DFT results

According to GGA-PBE, YScN2 (P4/mmm) (+1.8% shear strain between [001] and [110]) (remark: doubtful: the gap is so narrow that the bands may be crossed or inverted) has a calculated direct band gap of 0.032 eV.
When unstrained Ba2ScTaO6 (Fm-3m) is measured, the band gap is 4.66 eV (powder, diffuse reflectance). At the WC level, Ba2ScTaO6 (Fm-3m) (on the lattice of Ba2GaTaO6) shows a calculated direct band gap of 3.141 eV.
According to RPBE, Hf2TiSiO8 (I-4m2) (+1.2% shear strain between [110] and [001]) has a calculated direct band gap of 3.890 eV.
According to HSE06@PBE, potassium bismuthate (R-3c) (remark: doubtful: the step to a band edge, which was taken from another method's bands, may not hold here) has a calculated direct band gap of 0.507 eV.
At the PBEsol+D3(BJ) level, Pb3ZnS3Se (Pm) shows a calculated direct band gap of 1.515 eV.
At the GW (G0W0 from PBE) level, ordered Sr0.5Ca0.5F2 (P4/nmm) shows a calculated direct band gap of 10.35 eV.
According to vdW-DF2, ordered Mg0.375Cd0.125Zn0.5O (Pm) (+1.2% biaxial strain in the (001) plane) has a calculated direct band gap of 1.640 eV.
Experiment gives GaAlO3 (alloy, R-3c) a band gap of 6.45 eV (film, XPS energy-loss onset). At the r²SCAN level, GaAlO3 (R3c) shows a calculated direct band gap of 4.834 eV.
At the SCAN level, ordered Sn0.125Ge0.125Si0.75 (P-42m) shows a calculated direct band gap of 0.350 eV.
According to PBEsol+D3(BJ), Ba2ZnB6O12 (R-3) has a calculated direct band gap of 5.035 eV.
As measured, In0.5Ga0.5N (alloy, wurtzite, P63mc) has a band gap of 1.75 eV (film, 295 K, optical absorption). According to revPBE+D3(BJ), ordered In0.5Ga0.5N (Cm) (-4.5% uniaxial strain along [001], other dimensions held) has a calculated direct band gap of 0.730 eV.
According to GW (G0W0 from PBE), GeSnO3 (Amm2) has a calculated direct band gap of 3.908 eV.